Computed values

monoclinic K4AgAuP2 [C2/m] by PBEsol -> Voigt–Reuss–Hill shear modulus 12.58 GPa, isotropic Young's modulus in the Voigt–Reuss–Hill (VRH) scheme 32.41 GPa, maximum phonon frequency at Γ (simulation cell) 310.1 1/cm, E_mix (ref. K2AuP and K2AgP, both Cmcm) -2.963 meV/atom, Poisson's ratio (Voigt–Reuss–Hill average) 0.289, v_L (polycrystal) 3.260 km/s
In4Ga2P3Sb3 [Pmm2] by PBEsol -> Voigt–Reuss–Hill shear modulus 27.27 GPa, isotropic Young's modulus in the Voigt–Reuss–Hill (VRH) scheme 70.31 GPa, Poisson's ratio (Voigt–Reuss–Hill average) 0.289, empirical Vickers hardness estimate 4.118 GPa
monoclinic In2GaAlSb4 [Cm] by PBE (remark: doubtful) -> Voigt–Reuss–Hill shear modulus 22.27 GPa, isotropic Young's modulus in the Voigt–Reuss–Hill (VRH) scheme 56.65 GPa, Poisson's ratio (Voigt–Reuss–Hill average) 0.272, empirical Vickers hardness estimate 3.363 GPa, v_L (polycrystal) 3.737 km/s, polycrystalline transverse sound velocity 2.092 km/s
InGa3SbP3 [R3m] by MACE-MPA-0 (machine-learned potential) -> Voigt–Reuss–Hill shear modulus 33.27 GPa, isotropic Young's modulus in the Voigt–Reuss–Hill (VRH) scheme 85.50 GPa, maximum phonon frequency at Γ (simulation cell) 331.4 1/cm, E_mix (ref. In4SbP3 and Ga4SbP3, both P-43m) 13.82 meV/atom, Poisson's ratio (Voigt–Reuss–Hill average) 0.285, empirical Vickers hardness estimate 5.024 GPa
monoclinic InGaSe2 [C2/m] by PET-OMat-S+D3(BJ) (machine-learned potential) -> Voigt–Reuss–Hill shear modulus 15.41 GPa, isotropic Young's modulus in the Voigt–Reuss–Hill (VRH) scheme 38.42 GPa, Poisson's ratio (Voigt–Reuss–Hill average) 0.246
orthorhombic TaVN2 [Amm2] by SevenNet-0 (machine-learned potential) -> Voigt–Reuss–Hill shear modulus 114.0 GPa, isotropic Young's modulus in the Voigt–Reuss–Hill (VRH) scheme 305.8 GPa, maximum phonon frequency at Γ (simulation cell) 591.1 1/cm, Poisson's ratio (Voigt–Reuss–Hill average) 0.342, v_L (polycrystal) 6.656 km/s, polycrystalline transverse sound velocity 3.264 km/s
triclinic La8O4Se7S [P1] by MACE-MPA-0 (machine-learned potential) -> Voigt–Reuss–Hill shear modulus 28.63 GPa, isotropic Young's modulus in the Voigt–Reuss–Hill (VRH) scheme 74.96 GPa, maximum phonon frequency at Γ (simulation cell) 369.8 1/cm, E_mix (ref. La2OSe2 and La2OS2, both P21/c) 0.988 meV/atom, Poisson's ratio (Voigt–Reuss–Hill average) 0.309, v_L (polycrystal) 4.160 km/s
orthorhombic Si5Ge4Sn [Imm2] by GFN1-xTB (tight binding) -> Voigt–Reuss–Hill shear modulus 35.00 GPa, isotropic Young's modulus in the Voigt–Reuss–Hill (VRH) scheme 91.09 GPa, Poisson's ratio (Voigt–Reuss–Hill average) 0.301, empirical Vickers hardness estimate 5.285 GPa
cubic Mg3ZnSeS3 [Pm-3m] by PBEsol -> Voigt–Reuss–Hill shear modulus 50.51 GPa, isotropic Young's modulus in the Voigt–Reuss–Hill (VRH) scheme 124.8 GPa, elastic stiffness constant C11 147.5 GPa, elastic stiffness constant C12 44.05 GPa, elastic stiffness constant C44 49.71 GPa
orthorhombic NbW2Mo2 [Fmmm] by MACE-MPA-0 (machine-learned potential) -> Voigt–Reuss–Hill shear modulus 114.3 GPa, isotropic Young's modulus in the Voigt–Reuss–Hill (VRH) scheme 305.4 GPa
cubic BAs [F-43m] by GFN1-xTB (tight binding) -> Voigt–Reuss–Hill shear modulus 128.9 GPa, isotropic Young's modulus in the Voigt–Reuss–Hill (VRH) scheme 304.0 GPa, elastic stiffness constant C11 289.6 GPa, elastic stiffness constant C12 92.14 GPa, elastic stiffness constant C44 154.0 GPa, Poisson's ratio (Voigt–Reuss–Hill average) 0.179 [experimental value: shear modulus 128 GPa (zincblende, single crystal, averaged), Young's modulus 388 GPa (cubic, single crystal), C11 285 GPa (cubic, single crystal, 298 K), C12 79.5 GPa (zinc blende, single crystal, from C11 and literature bulk modulus), C44 149 GPa (zinc blende, single crystal, 300 K, picosecond ultrasonics with literature bulk modulus), Poisson's ratio 0.22 (cubic)]
monoclinic Hf2ZrS4Se2 [C2/m] by PBE+D3(BJ) -> Voigt–Reuss–Hill shear modulus 27.50 GPa, isotropic Young's modulus in the Voigt–Reuss–Hill (VRH) scheme 66.61 GPa, Poisson's ratio (Voigt–Reuss–Hill average) 0.211
Pb4SnTe4S [C2/m] by MACE-MPA-0 (machine-learned potential) -> Voigt–Reuss–Hill shear modulus 20.55 GPa, isotropic Young's modulus in the Voigt–Reuss–Hill (VRH) scheme 52.38 GPa, maximum phonon frequency at Γ (simulation cell) 156.7 1/cm, E_mix (ref. Pb4SnTe5 and Pb4SnS5, both C2/m) 9.738 meV/atom
monoclinic W4S7Te [Cm] by PET-MAD-S 1.6+D3(BJ) (machine-learned potential) -> Voigt–Reuss–Hill shear modulus 34.50 GPa, isotropic Young's modulus in the Voigt–Reuss–Hill (VRH) scheme 85.19 GPa, Poisson's ratio (Voigt–Reuss–Hill average) 0.234
monoclinic Mo4S5SeTe2 [Cm] by MACE-MPA-0+D3(BJ) (machine-learned potential) -> Voigt–Reuss–Hill shear modulus 29.61 GPa, isotropic Young's modulus in the Voigt–Reuss–Hill (VRH) scheme 75.46 GPa, Poisson's ratio (Voigt–Reuss–Hill average) 0.274
In2TeS [P3m1] by PET-OMat-S+D3(BJ) (machine-learned potential) -> Voigt–Reuss–Hill shear modulus 13.75 GPa, isotropic Young's modulus in the Voigt–Reuss–Hill (VRH) scheme 35.42 GPa, elastic stiffness constant C11 59.03 GPa, elastic stiffness constant C12 22.62 GPa, elastic stiffness constant C13 14.67 GPa, elastic stiffness constant C33 37.74 GPa
orthorhombic FePtNi2 [Pmmm] by EAM (force field) -> Voigt–Reuss–Hill shear modulus 56.72 GPa, isotropic Young's modulus in the Voigt–Reuss–Hill (VRH) scheme 154.6 GPa, Poisson's ratio (Voigt–Reuss–Hill average) 0.363, v_L (polycrystal) 4.458 km/s, polycrystalline transverse sound velocity 2.069 km/s, Θ_D (elastic) 307.0 K
orthorhombic ScNbSi2 [Pmn2_1] by PBEsol (remark: doubtful) -> Voigt–Reuss–Hill shear modulus 101.2 GPa, isotropic Young's modulus in the Voigt–Reuss–Hill (VRH) scheme 247.1 GPa, Poisson's ratio (Voigt–Reuss–Hill average) 0.221, v_L (polycrystal) 7.519 km/s, polycrystalline transverse sound velocity 4.501 km/s, Θ_D (elastic) 586.9 K
Sr2PbHfO6 [Fm-3m] by MACE-MPA-0 (machine-learned potential) -> Voigt–Reuss–Hill shear modulus 74.54 GPa, isotropic Young's modulus in the Voigt–Reuss–Hill (VRH) scheme 190.6 GPa, elastic stiffness constant C11 271.3 GPa, elastic stiffness constant C12 79.67 GPa, elastic stiffness constant C44 62.97 GPa, maximum phonon frequency at Γ (simulation cell) 775.2 1/cm
orthorhombic Ge3Si7 [Imm2] by PBEsol -> Voigt–Reuss–Hill shear modulus 58.48 GPa, isotropic Young's modulus in the Voigt–Reuss–Hill (VRH) scheme 143.1 GPa
CdFeCoSb2P6O24 [R3] by PET-OMat-S (machine-learned potential) -> Voigt–Reuss–Hill shear modulus 44.31 GPa, isotropic Young's modulus in the Voigt–Reuss–Hill (VRH) scheme 109.5 GPa, maximum phonon frequency at Γ (simulation cell) 1176 1/cm, E_mix (ref. CdFe2Sb2P6O24 and CdCo2Sb2P6O24, both R-3) -0.539 meV/atom, Poisson's ratio (Voigt–Reuss–Hill average) 0.236, v_L (polycrystal) 5.830 km/s
trigonal RuCu2Al6 [P-3m1] by PET-MAD-S 1.6 (machine-learned potential) -> Voigt–Reuss–Hill shear modulus 48.70 GPa, isotropic Young's modulus in the Voigt–Reuss–Hill (VRH) scheme 126.5 GPa, elastic stiffness constant C11 173.1 GPa, elastic stiffness constant C12 79.65 GPa, elastic stiffness constant C13 64.61 GPa, elastic stiffness constant C33 179.9 GPa
CdZn3S2Te2 [Cmm2] by PBE -> Voigt–Reuss–Hill shear modulus 22.26 GPa, isotropic Young's modulus in the Voigt–Reuss–Hill (VRH) scheme 58.17 GPa
monoclinic Li3Al2GaO6 [C2/m] by MACE-MPA-0 (machine-learned potential) -> Voigt–Reuss–Hill shear modulus 95.94 GPa, isotropic Young's modulus in the Voigt–Reuss–Hill (VRH) scheme 237.4 GPa, maximum phonon frequency at Γ (simulation cell) 643.6 1/cm, E_mix (ref. LiAlO2 and LiGaO2, both R-3m) 3.080 meV/atom
trigonal PbGeC2 [P3m1] by PBE -> Voigt–Reuss–Hill shear modulus 85.74 GPa, isotropic Young's modulus in the Voigt–Reuss–Hill (VRH) scheme 206.5 GPa, elastic stiffness constant C11 237.1 GPa, elastic stiffness constant C12 60.81 GPa, elastic stiffness constant C13 39.79 GPa, elastic stiffness constant C33 292.9 GPa
rhombohedral FeCo6 [R-3m] by MACE-MPA-0 (machine-learned potential) -> Voigt–Reuss–Hill shear modulus 70.39 GPa, isotropic Young's modulus in the Voigt–Reuss–Hill (VRH) scheme 185.6 GPa, elastic stiffness constant C11 311.3 GPa, elastic stiffness constant C12 114.0 GPa, elastic stiffness constant C13 84.85 GPa, elastic stiffness constant C33 338.7 GPa
rhombohedral ZnSiN2 [R3m] by SevenNet-l3i5 (machine-learned potential) -> Voigt–Reuss–Hill shear modulus 83.87 GPa, isotropic Young's modulus in the Voigt–Reuss–Hill (VRH) scheme 218.5 GPa, elastic stiffness constant C11 326.7 GPa, elastic stiffness constant C12 130.5 GPa, elastic stiffness constant C13 97.71 GPa, elastic stiffness constant C33 356.2 GPa
Zn2CdF2Br4 [I4/mmm] by PET-MAD-S 1.6 (machine-learned potential) -> Voigt–Reuss–Hill shear modulus 15.61 GPa, isotropic Young's modulus in the Voigt–Reuss–Hill (VRH) scheme 41.32 GPa, elastic stiffness constant C11 60.24 GPa, elastic stiffness constant C12 24.16 GPa, elastic stiffness constant C13 16.33 GPa, elastic stiffness constant C33 131.5 GPa
rhombohedral In3GaAl4O12 [R3] by MACE-MPA-0 (machine-learned potential) -> Voigt–Reuss–Hill shear modulus 93.05 GPa, isotropic Young's modulus in the Voigt–Reuss–Hill (VRH) scheme 237.9 GPa, maximum phonon frequency at Γ (simulation cell) 673.4 1/cm
hexagonal Al4B4N4AsP3 [P-6m2] by PBE+D3(BJ) -> Voigt–Reuss–Hill shear modulus 49.14 GPa, isotropic Young's modulus in the Voigt–Reuss–Hill (VRH) scheme 123.0 GPa, elastic stiffness constant C11 433.6 GPa, elastic stiffness constant C12 159.6 GPa, elastic stiffness constant C13 0.44 GPa, elastic stiffness constant C33 32.83 GPa
orthorhombic Pb4Te2SSe [Pmmm] by r2SCAN -> Voigt–Reuss–Hill shear modulus 27.60 GPa, isotropic Young's modulus in the Voigt–Reuss–Hill (VRH) scheme 69.24 GPa, Poisson's ratio (Voigt–Reuss–Hill average) 0.255, v_L (polycrystal) 3.273 km/s, polycrystalline transverse sound velocity 1.878 km/s, Θ_D (elastic) 196.2 K
zinc-blende CdTe [F-43m] by PET-OMAD-S (machine-learned potential) -> Voigt–Reuss–Hill shear modulus 13.66 GPa, isotropic Young's modulus in the Voigt–Reuss–Hill (VRH) scheme 36.88 GPa, elastic stiffness constant C11 51.67 GPa, elastic stiffness constant C12 35.43 GPa, elastic stiffness constant C44 19.36 GPa, Poisson's ratio (Voigt–Reuss–Hill average) 0.349 [experimental value: shear modulus 14.2 GPa, Young's modulus 38.4 GPa, C11 53.8 GPa (single crystal, 300 K), C12 36.5 GPa (zinc blende), C44 20.4 GPa (cubic), Poisson's ratio 0.4]